When Mo5Ta in P2/m is calculated with LDA, the average volume per atom is 15 Å^3/atom.

When LiLaSn2O6 in Pmm2 is calculated with MACE-MPA-0 (machine-learned potential), the average volume per atom is 14 Å^3/atom.

We ran SevenNet-l3i5 (machine-learned potential) on CdMnSeTe in Cm (-1% biaxial strain in the (001) plane) and found that its average volume per atom is 30 Å^3/atom.

We ran PBE on Co3MoNi3Ta in Pm and found that its average volume per atom is 12 Å^3/atom.

We ran PET-OMat-S (machine-learned potential) on Ir3O8W in P2/m and found that its average volume per atom is 11 Å^3/atom.

We ran rev-vdW-DF2 on ordered SnSe1.25Te0.75 in Pm and found that its average volume per atom is 30 Å^3/atom.

When HfO8Si3 in R3m is calculated with PBEsol, the average volume per atom is 20 Å^3/atom.

We ran PET-OMAD-S (machine-learned potential) on rutile vanadium dioxide (+0.5% biaxial strain in the (001) plane) and found that its average volume per atom is 10 Å^3/atom. In the lab, unstrained VO2 (P42/mnm) shows a volume of 9.77 Å³/atom (diffraction).

When ordered InSb0.75As0.25 in P-43m is calculated with r2SCAN, the average volume per atom is 34 Å^3/atom.

When Al8As4NSb3 in P3m1 is calculated with PBEsol, the average volume per atom is 23 Å^3/atom.

When CsO7TiV2 in P2/c is calculated with PBE+U, the average volume per atom is 14 Å^3/atom.

We ran r2SCAN on Nb7NiSi8 in Pm and found that its average volume per atom is 15 Å^3/atom.

When TiW3 in P2/m (+0.75% uniaxial strain along [001]) is calculated with PBE, the average volume per atom is 16 Å^3/atom.

We ran SevenNet-l3i5 (machine-learned potential) on TiSi2O6 in C2 and found that its average volume per atom is 15 Å^3/atom.

We ran PBE on BiK2O6Sb in R3 (-3% biaxial strain in the (10-10) plane) and found that its average volume per atom is 16 Å^3/atom.

We ran SevenNet-l3i5 (machine-learned potential) on ordered Cd3Sb1.5As0.5 in R-3m and found that its average volume per atom is 31 Å^3/atom.

When Ru5Cu2Al3 in P2/m (at 20 GPa) is calculated with PW91, the average volume per atom is 12 Å^3/atom.

When GaIn2PSb2 in P3m1 is calculated with PBE, the average volume per atom is 31 Å^3/atom.

When AsClH2Li2 in Pmm2 is calculated with PET-OMat-S (machine-learned potential), the average volume per atom is 17 Å^3/atom.

When CsInNb2O7 in P4/mmm is calculated with r2SCAN, the average volume per atom is 15 Å^3/atom.

We ran PBE on LaPb2NbO6 in Amm2 (+0.75% biaxial strain in the (001) plane) and found that its average volume per atom is 19 Å^3/atom.

When erbium dialuminide (ErAl2) in Fd-3m is calculated with PBE+U (remark: doubtful), the average volume per atom is 20 Å^3/atom.

When CaPb2 in P6_3/mmc (-3% biaxial strain in the (0001) plane) is calculated with r2SCAN, the average volume per atom is 33 Å^3/atom.

We ran optB88-vdW on ordered CdS0.25Se0.25Te0.5 in P3m1 (-2% uniaxial strain along [0001]) and found that its average volume per atom is 32 Å^3/atom.